Ag4Cu5 in I4/mmm was studied in MACE-MPA-0 (machine-learned potential), where its bulk modulus B0 equals 99 GPa.
Within PET-MAD-S 1.6 (machine-learned potential), AgCu5 in P-62m, No. 189 is found to have a bulk modulus B0 of 128 GPa.
HfNbCGe in P-3m1 was studied in PET-OMAD-S (machine-learned potential), where its bulk modulus B0 equals 160 GPa.
K3TeF in Pm-3m, No. 221 was studied in r2SCAN, where its bulk modulus B0 equals 24 GPa.
Mg2ZrCu4Ge in P4/mmm, No. 123 was studied in MACE-MPA-0 (machine-learned potential), where its bulk modulus B0 equals 90 GPa.
Within PET-OMat-S (machine-learned potential), KNa2Au3AsP in Cm, No. 8 (ordered Cm structure) is found to have a bulk modulus B0 of 28 GPa.
Within SevenNet-0 (machine-learned potential), AgAu3Al4O8 in R-3m, No. 166 is found to have a bulk modulus B0 of 168 GPa.
Within rev-vdW-DF2, SO2 in Aea2 is found to have a bulk modulus B0 of 10 GPa.
Hg2CdSTe2 in I-4m2, No. 119 was studied in Stillinger-Weber (force field), where its bulk modulus B0 equals 49 GPa.
CoPdNi3 in Imm2, No. 44 was studied in MACE-MPA-0 (machine-learned potential), where its bulk modulus B0 equals 197 GPa.
Within PET-OMat-S (machine-learned potential), Sr2MgAl3 in Cm, No. 8 is found to have a bulk modulus B0 of 36 GPa.
Within r²SCAN+D3(BJ), Ti5SSe9 in P3m1 is found to have a bulk modulus B0 of 37 GPa.
UV2 in Fd-3m, No. 227 was studied in r2SCAN, where its bulk modulus B0 equals 153 GPa.
Within PBEsol, Mg2GdAu in I4/mmm, No. 139 is found to have a bulk modulus B0 of 66 GPa.
LaRuZn4 in F-43m, No. 216 was studied in HSE06, where its bulk modulus B0 equals 99 GPa.
Within PBEsol, MnCo2In in Fm-3m, No. 225 is found to have a bulk modulus B0 of 181 GPa.
Within PBEsol, antifluorite magnesium germanide is found to have a bulk modulus B0 of 53 GPa. As measured, it has a bulk modulus of 54.6 GPa (single crystal, from measured single-crystal elastic constants).
Within MACE-MPA-0 (machine-learned potential), Ti3ZrC3 in Cmcm, No. 63 (using the Ti3VC3 cell parameters) is found to have a bulk modulus B0 of 312 GPa.
Zr4CoSi4 in C2/m was studied in PET-OMat-S (machine-learned potential), where its bulk modulus B0 equals 144 GPa.
Within SevenNet-0 (machine-learned potential), Y4Co4Ga in C2/m, No. 12 is found to have a bulk modulus B0 of 77 GPa.
Y2Mn3RuSi4 in P-4m2 was studied in PET-OMat-S (machine-learned potential), where its bulk modulus B0 equals 131 GPa.
PbMgSn2S4 in Cmmm was studied in PBEsol, where its bulk modulus B0 equals 64 GPa.
Within MACE-MPA-0 (machine-learned potential), FePtAgCu in I-4m2 is found to have a bulk modulus B0 of 159 GPa.
NbMoAlC in P-3m1 was studied in PBEsol, where its bulk modulus B0 equals 198 GPa.